With PET-OMat-S (machine-learned potential), we obtain for orthorhombic hafnium titanium nitride (Hf2TiN) (Immm) a volume of 16.3 Å³ per atom.
With r²SCAN, we obtain for tetragonal Cu3BS4 (I-42m) a volume of 15.7 Å³ per atom.
With PET-OMat-S (machine-learned potential), we obtain for rhombohedral Li2TlAsBr6 (R-3) a volume of 32.1 Å³ per atom.
With r2SCAN+SOC, we obtain for tetragonal intermetallic YRhInAl4 (P4/mmm) a volume of 18.8 Å³ per atom.
Calculations on NaPtPS4 (I4/mcm) with r²SCAN yield a volume of 23.8 Å³ per atom.
With r2SCAN+D3(BJ), we obtain for hexagonal tungsten hafnium sulfide (WHfS4) (P-6m2) a volume of 19.9 Å³ per atom.
With r2SCAN+D3(BJ), we obtain for tetragonal Y2O2BrI (P4mm) a volume of 22.0 Å³ per atom.
Calculations on rhombohedral cadmium mercury telluride (CdHg3Te4) (R3m) with r²SCAN yield a volume of 35.5 Å³ per atom.
Calculations on tetragonal intermetallic Y3Au2In (P4/mmm) (-1% biaxial strain in the (100) plane) with r2SCAN+SOC yield a volume of 23.9 Å³ per atom.
Calculations on YRh2Ga2C (Fmmm) with OFR2 yield a volume of 16.5 Å³ per atom.
Calculations on rhombohedral intermetallic V2WMo2 (R-3m) with r²SCAN yield a volume of 14.7 Å³ per atom.
With HSE06, we obtain for orthorhombic intermetallic MgY2Al (Immm) a volume of 24.9 Å³ per atom.
With r²SCAN, we obtain for rhombohedral Ge3Si7 (R3m) (+1.5% biaxial strain in the (0001) plane) a volume of 21.4 Å³ per atom.
Measurements on LuTaO4 (P2/c) find a volume of 11.92 Å³/atom (diffraction). With r²SCAN, we obtain for tetragonal lutetium orthotantalate (I-4m2) a volume of 14.2 Å³ per atom.
Experimentally, InAs (F-43m) has a volume of 27.79 Å³/atom (diffraction). With GAM, we obtain for cubic indium(III) arsenide (Pa-3) a volume of 28.9 Å³ per atom.
With r²SCAN, we obtain for BaTa2As2O11 (R-3m) (-2.4% biaxial strain in the (11-20) plane) a volume of 15.1 Å³ per atom.
With HSE06+D3(BJ), we obtain for monoclinic HfTiN2Br2 (P2/m) a volume of 16.6 Å³ per atom.
With r²SCAN, we obtain for tetragonal strontium magnesium platinum germanide (SrMg2PtGe) (I4mm) a volume of 22.5 Å³ per atom.
Calculations on rhombohedral InAl7As5P3 (R3m) with PET-OMat-S+D3(BJ) (machine-learned potential) yield a volume of 22.4 Å³ per atom.
With r²SCAN, we obtain for CdZn3W4O16 (P2) a volume of 11.4 Å³ per atom.
With GFN1-xTB (tight binding), we obtain for GaAlP2 (P-4m2) (-0.5% biaxial strain in the (001) plane) a volume of 21.8 Å³ per atom.
Calculations on cubic intermetallic LiAg3 (Pm-3m) with rev-vdW-DF2 yield a volume of 16.8 Å³ per atom.
With PBEsol, we obtain for orthorhombic Mo3Mn3Ir3Si2Ge (Imm2) a volume of 13.3 Å³ per atom.
With r²SCAN, we obtain for tetragonal intermetallic Ca4ZnIn (P4/mmm) a volume of 31.8 Å³ per atom.